Calculated properties

| compound | symmetry | system | method | remark | result | experiment |
|---|---|---|---|---|---|---|
| SnGeSiO6 | P312 | - | RPA@r2SCAN | - | E_f -2.2 eV per atom | - |
| Cd3ZnSeTe3 | Pmm2 | - | hybrid DFT (HSE06) | - | computed electronic band gap 1.5 eV | - |
| LiLaSTe | R-3m | (10-10) plane strained biaxially by +1.5%, remaining dimensions unchanged | hybrid DFT (HSE06) | without LO-TO splitting | top zone-centre optical mode 300 1/cm | - |
| Sc3GaN4 | I4/mmm | on the lattice of Sc3InN4 | hybrid DFT (HSE06) | - | computed electronic band gap 1.7 eV | - |
| ZnCu2Sc3 | P4/mmm | uniaxial strain ε = +0.5% along [110] | rMS-RPBEl | - | DOS near EF (about ±0.2 eV) 0.662 states/eV per atom; energy relative to the unstrained structure 0.060 meV atom⁻¹; uniaxial stress (+ tensile, − compressive) 0.545 GPa | - |
| WHf | P2_1/m | keeping the TiW lattice | DFT (r2SCAN) | - | computed electronic band gap 0.0 eV | - |
| gamma-CuTi | P4/nmm | - | SCAN | - | DOS near EF (about ±0.2 eV) 0.580 states/eV per atom; average vF 3.903 10⁵ m/s | - |
| HgCd3S2Se2 | R3m | under biaxial strain of +3% in the (10-10) plane | PET-MAD-S 1.6 (machine-learned potential) | without LO-TO splitting | top zone-centre optical mode 270 1/cm | - |
| LiNbRhIn | F-43m | - | DFT (PBEsol) | - | average electron effective mass 0.31 mₑ | - |
| tin triphosphide | R-3m | - | SevenNet-l3i5 (machine-learned potential) | - | V/N 22 Å³/atom | volume = 20.65 Å³/atom (diffraction) |
| SnAg2BeO4 | I-4 | - | MACE-MPA-0 (machine-learned potential) | - | frequency of the lowest Γ-point optical mode (negative values denote imaginary frequencies) 46.75 1/cm | - |
| GaIn2AlN4 | I-4 | - | DFT (PBEsol) | - | ΘD (elastic) 507.5 K | - |
| BaSi6N8O | Imm2 | at p = 9 GPa | DFT (r2SCAN) | - | V/N 11 Å³/atom | - |
| NiPt2Mg | C2/m | - | rev-vdW-DF2 | - | DOS near EF (about ±0.4 eV) 0.886 states/eV per atom; spin polarization near EF -15.35 %; maximum local spin moment 0.405 μ_B | - |
| Mo2SSe2Te | R3m | under biaxial strain of -1.2% in the (0001) plane | rVV10 | - | frequency of the lowest Γ-point optical mode (negative values denote imaginary frequencies) 25.63 1/cm | - |
| carbon disulfide | R-3c | at p = 8 GPa | DFT (LDA) | without LO-TO splitting | top zone-centre optical mode 1578 1/cm | CS2 (Cmce) at ambient pressure: highest zone-centre phonon = 1530 cm⁻¹ (ATR infrared) |
| AlCuZr2 | I4/mmm | - | AM05 | - | frequency of the lowest Γ-point optical mode (negative values denote imaginary frequencies) 118.2 1/cm | - |
| W2Pt3 | I4/mmm | on the lattice of Cr2Pt3 | DFT (PBEsol) | - | DOS near EF (about ±0.2 eV) 0.724 states/eV per atom | - |
| AlGa2As2Sb5 | R3m | - | MACE-MPA-0 (machine-learned potential) | without LO-TO splitting | top zone-centre optical mode 263 1/cm | - |
| Al2GaAgCa | I4mm | - | PET-OMat-S (machine-learned potential) | - | E_f -0.4 eV per atom | - |
| TiV2Ru | F-43m | at 6 GPa | hybrid DFT (HSE06) | - | DOS near EF (about ±0.2 eV) 0.920 states/eV per atom; average vF 4.572 10⁵ m/s | - |
| BaCdSe2O6 | R-3 | - | DFT (PBEsol) | - | computed electronic band gap 4.0 eV | - |
| Hf4N | Pm-3m | uniaxial strain ε = -0.75% along [001] | DFT (r2SCAN) | - | V/N 18 Å³/atom | - |
| Ir3Fe | P4/mmm | under biaxial strain of +1.2% in the (110) plane | DFT (PBEsol) | - | computed electronic band gap 0.0 eV | - |